{"formula": "CuO", "sg": "P6_3mc", "lab value": "CuO (monoclinic tenorite, C2/c): highest zone-centre phonon = 633.5 cm⁻¹ (powder, in situ Raman)", "xc": "MACE-MPA-0 (machine-learned potential)", "remark": "without LO-TO splitting", "highest-frequency Γ mode without LO–TO splitting [cm-1]": 429}
{"formula": "ordered PbGe0.25Sn0.75", "sg": "P2", "xc": "DFT (LDA)", "remark": "without LO-TO splitting", "highest-frequency Γ mode without LO–TO splitting [cm-1]": 194}
{"formula": "wurtzite MgO", "lab value": "MgO (rocksalt, Fm-3m): highest zone-centre phonon = 401 cm⁻¹ (powder, IR absorption)", "xc": "PET-OMAD-S (machine-learned potential)", "remark": "without LO-TO splitting", "highest-frequency Γ mode without LO–TO splitting [cm-1]": 524}
{"formula": "CuCo3", "sg": "P4/mmm", "xc": "EAM (force field)", "remark": "without LO-TO splitting", "highest-frequency Γ mode without LO–TO splitting [cm-1]": 310}
{"formula": "SnSSe", "sg": "P6_3mc", "xc": "PBE+D3", "remark": "without LO-TO splitting", "highest-frequency Γ mode without LO–TO splitting [cm-1]": 313}
{"formula": "zinc-blende ZnS", "case": "+2% uniaxial strain along [111], other dimensions held", "lab value": "unstrained ZnS (F-43m): highest zone-centre phonon = 278 cm⁻¹ (at 16 K, by Raman scattering)", "xc": "DFT-PBEsol", "remark": "without LO-TO splitting", "highest-frequency Γ mode without LO–TO splitting [cm-1]": 272}
{"formula": "Ga5N4As", "sg": "I-4m2", "xc": "PET-MAD-S 1.6 (machine-learned potential)", "remark": "without LO-TO splitting", "highest-frequency Γ mode without LO–TO splitting [cm-1]": 646}
{"formula": "ordered ZrS1.25Se0.75", "sg": "P3m1", "xc": "PET-OMat-S+D3(BJ) (machine-learned potential)", "remark": "without LO-TO splitting", "highest-frequency Γ mode without LO–TO splitting [cm-1]": 340}
{"formula": "ordered CdSe0.5S0.5", "sg": "P-4m2", "case": "+2% uniaxial strain along [100], other dimensions held", "xc": "Stillinger-Weber (force field)", "remark": "without LO-TO splitting", "highest-frequency Γ mode without LO–TO splitting [cm-1]": 363}
{"formula": "WTe2", "case": "two-dimensional crystal", "xc": "LAK", "remark": "without LO-TO splitting", "highest-frequency Γ mode without LO–TO splitting [cm-1]": 241}
{"formula": "W3MoO12", "sg": "Pmm2", "xc": "MACE-MPA-0 (machine-learned potential)", "remark": "without LO-TO splitting", "highest-frequency Γ mode without LO–TO splitting [cm-1]": 973}
{"formula": "Co6Ir", "sg": "P-3m1", "xc": "PET-OMat-S (machine-learned potential)", "remark": "without LO-TO splitting", "highest-frequency Γ mode without LO–TO splitting [cm-1]": 282}
{"formula": "GaLu3O6", "sg": "R3", "xc": "MACE-MPA-0 (machine-learned potential)", "remark": "without LO-TO splitting", "highest-frequency Γ mode without LO–TO splitting [cm-1]": 600}
{"formula": "Al2GaBNSb3", "sg": "Amm2", "xc": "SevenNet-0 (machine-learned potential)", "remark": "without LO-TO splitting", "highest-frequency Γ mode without LO–TO splitting [cm-1]": 598}
{"formula": "TiNiAl2", "sg": "I4/mmm", "case": "+4.5% uniaxial strain along [001]", "xc": "DFT-PBE", "remark": "without LO-TO splitting", "highest-frequency Γ mode without LO–TO splitting [cm-1]": 354}
{"formula": "full-Heusler NbFe2Al", "sg": "Fm-3m", "xc": "DFT-PBE", "remark": "without LO-TO splitting", "highest-frequency Γ mode without LO–TO splitting [cm-1]": 333}